Computed values

| Compound | Symmetry | Case | Theory | Remark | Result | expt. |
|---|---|---|---|---|---|---|
| GeH3Si(201) slab | C2/m | - | r2SCAN+rVV10 | - | E_surf 0.12 J m⁻² | - |
| YAg3OBr3Cl | P4/nmm | - | r2SCAN with the gap of HSE06, with independent particles | - | film extinction coefficient at 193 nm 1.09; index of refraction of the film at 193 nm 2.28 | - |
| AgAs2SbSi2(310) slab | Cmc2_1 | - | r2SCAN+rVV10 | - | E_surf 0.62 J m⁻² | - |
| BaO5PdSm2 | P4/mbm | - | r2SCAN meta-GGA | - | density 7.92 g/cm³; formation energy ΔE_cp relative to the most competing phases -33 meV/atom | - |
| AsSe2Tl | Cc | - | r2SCAN+rVV10 | - | cell volume per atom 28.6 Å³/atom | AsSe2Tl (P21/c): volume = 27.29 Å³/atom (293 K, diffraction) |
| Ac2O2Te5 | Cmcm | - | r2SCAN meta-GGA | - | variation of reflectance R with polarisation at 633 nm 78 points | - |
| PdPo | P63/mmc | (10-11) surface | r2SCAN meta-GGA | - | E_vac − E_F 4.58 eV | - |
| KSbTe2(10-17) slab | R-3m | - | r2SCAN+rVV10 | - | E_surf 0.35 J m⁻² | - |
| NiPd3O8 | R-3m | (0001) surface, no spin | r2SCAN meta-GGA | - | E_surf 1.52 J m⁻² | - |
| ZrZn3 | Pm-3m | - | DFT (PBEsol) | - | bulk modulus B 109 GPa | - |
| Sc4GaGe3O4 | P-42m | - | phonons alone in r2SCAN, at 300 K | - | electron λ_mfp (300 K, r2SCAN, any SOC correction applied) 7.9 nm; phonon-limited electrical resistivity at 300 K (r2SCAN, including any spin-orbit correction) 19.41 uOhm cm | - |
| ordered Sn0.25Ge0.75S | R3 | - | r2SCANh | - | theoretical minimum direct energy gap 2.42 eV; theoretical E_g^SOC 2.24 eV; density 3.97 g/cm³; formation energy ΔE_cp relative to the most competing phases 96 meV/atom | Sn0.25Ge0.75S (Pnma): smallest direct gap = 1.43 eV (nanostructure, diffuse reflectance), band gap = 1.4 eV (nanostructure, diffuse reflectance) |
| ScTe3 | Cmcm | - | DFT (PBEsol) | - | net spin moment 0.00 μB/atom | - |
| MgZrN2 | R-3m | - | Meep, on r2SCAN with the gap of HSE06 | - | wire-grid extinction ratio (ER) at λ = 248 nm 23.7 dB; WGP transmission T (λ = 248 nm) 47 % | - |
| ordered LaScTe0.5Se2.5 | Amm2 | - | r2SCAN+D4 | - | shear modulus of elasticity 22 GPa; E 60 GPa | - |
| CaAg2S2 | P-3m1 | (01-11) surface | r2SCAN meta-GGA | - | E_vac − E_VBM 4.95 eV | - |
| C5Li | Cmmm | - | r2SCAN meta-GGA | - | theoretical band-gap energy 0.00 eV | - |
| K4O5Te | P-1 | - | r2SCAN meta-GGA | - | DOS effective mass of electrons m_de 0.50 m₀; m*_DOS,h 8.41 m₀; minimum interband spacing to the next-higher band over near-edge electron states 1.63 eV; smallest principal value of the conduction-band effective mass tensor 0.46 m₀; electron effective mass in the heaviest direction 0.57 m₀; abs(E_c↑ − E_c↓) 0.00 eV | - |
| AsS3Sc | Pnma | - | HSE06 hybrid DFT | - | theoretical band-gap energy 1.71 eV | - |
| ordered In0.5Al0.5TeI0.5Br0.5 | P3m1 | - | r2SCAN+rVV10 | - | bulk modulus B 20 GPa | - |
| TaAs | P-6m2 | (11-20) surface | r2SCAN meta-GGA | - | E_vac − E_F 4.31 eV | - |
| GeKNbO6Sr | F-43m | - | r2SCAN meta-GGA | - | net spin moment 0.00 μB/atom | - |
| NW7 | I4/mmm | - | r2SCAN meta-GGA | - | density 18.48 g/cm³; atomization energy per atom 7.49 eV atom⁻¹; N(E_F) 0.556 per eV per atom | - |
| Br2CsF3MoO(112) slab | C2/m | - | r2SCAN+rVV10 | perhaps lowered by a distortion | E_surf 0.16 J m⁻² | - |
| KHf3Ni2CuSn2Sb2 | R3m | temperature: 300 | Boltzmann equation in PET-MAD, on a structure that the potential relaxed and DFT didn't | - | average lattice thermal conductivity at 300 K from the Boltzmann transport equation with a machine-learned potential 2.79 W/(m·K); maximum directional lattice thermal conductivity κ_lat at T = 300 K (BTE with MLIP force constants) 3.90 W/(m·K); LTC in the most thermally resistive direction at 300 K from the phonon Boltzmann equation with MLIP force constants 0.57 W/(m·K); ratio of maximum to minimum directional lattice thermal conductivity at 300 K from the Boltzmann transport equation with a machine learning interatomic potential 6.90; MLIP-BTE average κ_lat at 300 K with no isotope scattering 2.81 W/(m·K); mode-averaged relative phonon linewidth ⟨Γ/ω⟩ (MLFF + BTE, 300 K) 1.16 % | - |
| B6MoNb2 | R-3m | - | r2SCAN meta-GGA | - | bulk modulus B 298 GPa | - |
| ScZrPd6 | Fm-3m | - | r2SCAN meta-GGA | - | cell volume per atom 15.8 Å³/atom | - |
| Na2O5Si2 | P2_1 | - | r2SCAN meta-GGA | - | cell volume per atom 13.0 Å³/atom | Na2O5Si2 (P21/c): volume = 12.80 Å³/atom (diffraction) |
| ScTiN2 | R-3m | - | DFT (PBEsol) | - | density 4.98 g/cm³; formation energy ΔE_cp relative to the most competing phases -6 meV/atom; N(E_F) 0.32 per eV per atom | - |
| 2H-CuO2Sc | P6_3/mmc | - | r2SCAN, Reuss's bound at 300 K | - | bulk modulus in the Reuss approximation at T = 300 K from the r2SCAN meta-GGA 139.4 GPa | - |
| Fe3Ga2Si3 | P-1 | - | r2SCAN meta-GGA | - | cell volume per atom 12.2 Å³/atom | - |
| HNdO | F-43m | - | HSE06 hybrid DFT | 4f levels left out | theoretical band-gap energy 4.63 eV | - |